First-principles data

Task: estimate the PET-MAD-S 1.6 (machine-learned potential) result for V3PdCu3In in No. 99 (remark: without LO-TO splitting).
Answer: highest phonon wavenumber at q = 0 (without LO–TO splitting) 280 cm^-1

Q: What does LDA give for Na3PO4 in I-42m (on the lattice of Na3VO4) (remark: without LO-TO splitting)?
A: The highest phonon wavenumber at q = 0 (without LO–TO splitting) is 956 cm^-1.

Q: What does PBE give for Na3Sb in P63/mmc (on the lattice of Na3As) (remark: without LO-TO splitting)?
A: The highest phonon wavenumber at q = 0 (without LO–TO splitting) is 243 cm^-1.

Task: estimate the rigid-ion Morse (force field) result for Ba2SrZr3O9 in No. 25 (remark: doubtful; without LO-TO splitting).
Answer: highest phonon wavenumber at q = 0 (without LO–TO splitting) 880 cm^-1

Task: estimate the PBEsol result for delafossite copper indium oxide (remark: without LO-TO splitting).
Answer: highest phonon wavenumber at q = 0 (without LO–TO splitting) 656 cm^-1
In the lab, it shows a highest zone-centre phonon of 678 cm⁻¹ (3-layer polytype, powder, Raman).

Q: What does PBEsol+D3 give for ordered ZnSe0.5Te0.5 in No. 156 (+3% biaxial strain in the (0001) plane) (remark: without LO-TO splitting)?
A: The highest phonon wavenumber at q = 0 (without LO–TO splitting) is 223 cm^-1.

Task: estimate the MACE-MPA-0 (machine-learned potential) result for InGa2AlO6 in R3 (remark: without LO-TO splitting).
Answer: highest phonon wavenumber at q = 0 (without LO–TO splitting) 644 cm^-1

Task: estimate the PBE result for alpha-quartz SiO2 in P3221 (-1.5% biaxial strain in the (0001) plane, other dimensions held) (remark: without LO-TO splitting).
Answer: highest phonon wavenumber at q = 0 (without LO–TO splitting) 1132 cm^-1
When unstrained SiO2 (P3221) is measured, the highest zone-centre phonon is 1157 cm⁻¹ (1.5 K, infrared reflectivity fit).

Task: estimate the LDA result for ordered Ta0.5Nb0.5C in No. 187 (-2.4% biaxial strain in the (0001) plane, other dimensions held) (remark: without LO-TO splitting).
Answer: highest phonon wavenumber at q = 0 (without LO–TO splitting) 748 cm^-1

Q: What does rev-vdW-DF2 give for a sheet of BO2N (-0.5% uniaxial strain in its plane, at right angles to a shortest lattice vector) (remark: without LO-TO splitting)?
A: The highest phonon wavenumber at q = 0 (without LO–TO splitting) is 1280 cm^-1.

Task: estimate the Stillinger-Weber (force field) result for ordered Cd0.5Zn0.5Se in No. 160 (remark: without LO-TO splitting).
Answer: highest phonon wavenumber at q = 0 (without LO–TO splitting) 318 cm^-1

Q: What does RPBE give for zinc-blende AlP in F-43m (+3.38% shear strain between [110] and [001]) (remark: without LO-TO splitting)?
A: The highest phonon wavenumber at q = 0 (without LO–TO splitting) is 426 cm^-1.
Experiment gives unstrained AlP (sphalerite, F-43m) a zone-centre TO phonon of 439 cm⁻¹ (298 K).

Task: estimate the PET-OMAD-S+D3(BJ) (machine-learned potential) result for YPbPI2 in No. 187 (at 6 GPa) (remark: without LO-TO splitting).
Answer: highest phonon wavenumber at q = 0 (without LO–TO splitting) 446 cm^-1

Task: estimate the PET-OMat-S (machine-learned potential) result for Bi3FeAl2O9 in No. 123 (remark: without LO-TO splitting).
Answer: highest phonon wavenumber at q = 0 (without LO–TO splitting) 747 cm^-1

Q: What does PBE give for zinc-blende ZnS in No. 216 (remark: without LO-TO splitting)?
A: The highest phonon wavenumber at q = 0 (without LO–TO splitting) is 261 cm^-1.
Experimentally, ZnS (F-43m) has a highest zone-centre phonon of 278 cm⁻¹ (at 16 K, by Raman scattering).

Q: What does CHGNet 0.3.0+D3(BJ) (machine-learned potential) give for ordered ZnS0.5Se0.5 in No. 115 (+1.5% biaxial strain in the (001) plane) (remark: without LO-TO splitting)?
A: The highest phonon wavenumber at q = 0 (without LO–TO splitting) is 237 cm^-1.

Task: estimate the MACE-MPA-0 (machine-learned potential) result for CdSn2O5 in No. 63 (remark: without LO-TO splitting).
Answer: highest phonon wavenumber at q = 0 (without LO–TO splitting) 690 cm^-1

Task: estimate the PET-OMat-S (machine-learned potential) result for ordered GaP0.2Sb0.8 in No. 160 (remark: without LO-TO splitting).
Answer: highest phonon wavenumber at q = 0 (without LO–TO splitting) 325 cm^-1

Q: What does SevenNet-l3i5+D3(BJ) (machine-learned potential) give for marcasite-type ruthenium diarsenide in No. 58 (+1% biaxial strain in the (001) plane) (remark: without LO-TO splitting)?
A: The highest phonon wavenumber at q = 0 (without LO–TO splitting) is 298 cm^-1.

Q: What does MACE-MPA-0 (machine-learned potential) give for Ti6ZnAlC2 in No. 123 (remark: without LO-TO splitting)?
A: The highest phonon wavenumber at q = 0 (without LO–TO splitting) is 579 cm^-1.

Task: estimate the PBE result for PbSnS2 in No. 25 (remark: without LO-TO splitting).
Answer: highest phonon wavenumber at q = 0 (without LO–TO splitting) 130 cm^-1

Q: What does PBEsol give for tetragonal lead titanate in No. 99 (+0.8% uniaxial strain along [110]) (remark: without LO-TO splitting)?
A: The highest phonon wavenumber at q = 0 (without LO–TO splitting) is 639 cm^-1.
Measurements on unstrained PbTiO3 (tetragonal perovskite, P4mm) find a highest zone-centre phonon of 626.8 cm⁻¹ (ceramic, 300 K, unpolarised Raman).

Q: What does SevenNet-l3i5 (machine-learned potential) give for Ca2SeSO2 in No. 160 (remark: without LO-TO splitting)?
A: The highest phonon wavenumber at q = 0 (without LO–TO splitting) is 592 cm^-1.

Task: estimate the MACE-MPA-0 (machine-learned potential) result for Zr4Nb2N3 in C2/m (remark: without LO-TO splitting).
Answer: highest phonon wavenumber at q = 0 (without LO–TO splitting) 495 cm^-1

Task: estimate the CHGNet 0.3.0 (machine-learned potential) result for α-zirconium (+2.25% shear strain between [0001] and [1-100]) (remark: without LO-TO splitting).
Answer: highest phonon wavenumber at q = 0 (without LO–TO splitting) 120 cm^-1

Q: What does PBEsol give for MnFeAuAl in No. 216 (remark: without LO-TO splitting)?
A: The highest phonon wavenumber at q = 0 (without LO–TO splitting) is 288 cm^-1.

Task: estimate the r²SCAN result for Li5NCl2 in No. 166 (-1.5% uniaxial strain along [1-100]) (remark: without LO-TO splitting).
Answer: highest phonon wavenumber at q = 0 (without LO–TO splitting) 665 cm^-1

Task: estimate the PBEsol result for ordered Mg0.5Cd0.5S0.5Se0.5 in No. 160 (-1.2% uniaxial strain along [0001]) (remark: without LO-TO splitting).
Answer: highest phonon wavenumber at q = 0 (without LO–TO splitting) 342 cm^-1

Task: estimate the PBEsol+U result for ordered W0.5Mo0.5O3 in No. 225 (remark: without LO-TO splitting).
Answer: highest phonon wavenumber at q = 0 (without LO–TO splitting) 1024 cm^-1

Q: What does r²SCAN give for NaSr2SiI in No. 99 (+6.75% shear strain between [100] and [001]) (remark: without LO-TO splitting)?
A: The highest phonon wavenumber at q = 0 (without LO–TO splitting) is 275 cm^-1.

Task: estimate the PBE result for InRuSn4 in I4/mcm (remark: without LO-TO splitting).
Answer: highest phonon wavenumber at q = 0 (without LO–TO splitting) 157 cm^-1

Q: What does GFN1-xTB (tight binding) give for Ag3Cl2Br in No. 71 (remark: without LO-TO splitting)?
A: The highest phonon wavenumber at q = 0 (without LO–TO splitting) is 185 cm^-1.